DFT results

compound	space group	case	functional	remark	result	experiment
CuMnO₂	P1̄	-	HSE06	-	V/N 11.7 Å^3/atom	CuMnO2 (C2/m): volume = 11.38 Å³/atom (diffraction)
Sc2LiCu2	I4/mmm	-	PBEsol	-	bulk elastic modulus 56 GPa	-
PtCu₃	Pm3̄m	-1.5% [110] uniaxial strain	r2SCAN-L	-	DOS within ~0.2 eV of EF 0.425 states/eV per atom	-
Ba₂ScBiO₆	Fm3̄m	-	HSE06	doubtful	conduction-band effective mass 0.53 m0	-
Hf₃FeRh₂	P4/mmm	-1.2% (001) biaxial strain	PBEsol	-	V/N 16.1 Å^3/atom	-
H₄SnNBr₃	R3	-	PBEsol	-	mh* (harmonic average over directions) 0.178 m0	-
Ge₇Si	P4̄m2	+2% [100] uniaxial strain	PET-OMAD-S (machine-learned potential)	without LO-TO splitting	highest-frequency Γ mode without LO–TO splitting 374 cm⁻¹	-
ZrNb2MoS8	Imm2	-	r2SCAN+D3(BJ)	-	DOS within ~0.4 eV of EF 0.612 states/eV per atom	-
K2HgSiTe4	I-42m	+0.75% uniaxial strain along [001]	PBEsol	-	computed Eg^dir 0.755 eV	-
BeSc2SiN4	I-42m	on the lattice of BeAl2SiN4	MS1	-	mh* (harmonic average over directions) 1.295 m0	-
lithia (Li₂O)	Pnma	-1.5% [001] uniaxial strain	r2SCAN	-	computed Eg^dir 6.917 eV	-
ZrFeRu₄	F4̄3m	same cell size and shape as ZrFeCo₄	GAM	-	magnetic moment 0.76 μ_B/atom	-
HfV₄Mo	Cmmm	-	PET-OMat-S (machine-learned potential)	-	V/N 15.2 Å^3/atom	-
MgCuSTe	P4/mmm	at 3 GPa	r2SCAN	-	V/N 19.1 Å^3/atom	-
CaGaNO	Pca2₁	-	PBEsol	doubtful	mh* (harmonic average over directions) 1.329 m0	-
PbGeSO₆	P312	-	r2SCAN	-	bulk elastic modulus 137 GPa	-